Simulation summary

Formula, Symmetry, System, Theory, Remark, Result, measured
Ga2PdY2, C2/m, "zinc dopant on a gallium site (Zn_Ga) (4-fold site), 25% Zn doping", r²SCAN, -, density of states within about 0.4 eV of the Fermi level 0.664 states/eV per atom, -
GaZr4PN2, P-6m2, "neutral native phosphorus interstitial (P_i), simulation box of 32 atoms", HSE06, -, density of states within about 0.4 eV of the Fermi level 0.254 states/eV per atom, -
PtNi2Co8, C2/m, -, HSE06, -, density of states within about 0.4 eV of the Fermi level 0.355 states/eV per atom; spin polarisation near the Fermi level -40.90 %, -
MnGa4, R-3m, -, r²SCAN, -, density of states within about 0.4 eV of the Fermi level 0.240 states/eV per atom; largest spin moment on one atom 1.766 μB, "MnGa4 (Im-3m): ordered moment 0.8 μB (for Mn, at 1.5 K, by neutron powder diffraction, on a polycrystal)"
InAu5Ge, P4/mmm, -, PBEsol, -, density of states within about 0.4 eV of the Fermi level 0.320 states/eV per atom, -
Ag3Pt, Pm-3m, -, vdW-DF2, -, density of states within about 0.4 eV of the Fermi level 0.316 states/eV per atom, -
AlCo2Si2, P-3m1, "palladium dopant on an aluminum site (Pd_Al), 1-in-6 replacement", HSE06, -, density of states within about 0.4 eV of the Fermi level 0.288 states/eV per atom, -
TiZr2HfTe8, P2/m, -, optB86b-vdW, -, density of states within about 0.4 eV of the Fermi level 0.414 states/eV per atom, -
Cr3Si-type trimolybdenum silicide, -, "gold dopant on a molybdenum site (Au_Mo), 1-in-24 replacement", HSE12s, -, density of states within about 0.4 eV of the Fermi level 0.429 states/eV per atom, -
AlMo, Fd-3m, -, PBEsol, "doubtful: the average over energy may be far from the value at the Fermi level itself, and can even change the other way", density of states within about 0.4 eV of the Fermi level 0.357 states/eV per atom, -
Pt3TiTe8, P-3m1, "rhodium dopant on a platinum site (Rh_Pt) (site 1 of 2), 1-in-12 replacement", MS0, -, density of states within about 0.4 eV of the Fermi level 0.471 states/eV per atom, -
MoRu3Al2, P4/mmm, "Ge substituting for Al, 1 in 8", AM05, -, density of states within about 0.4 eV of the Fermi level 0.594 states/eV per atom, -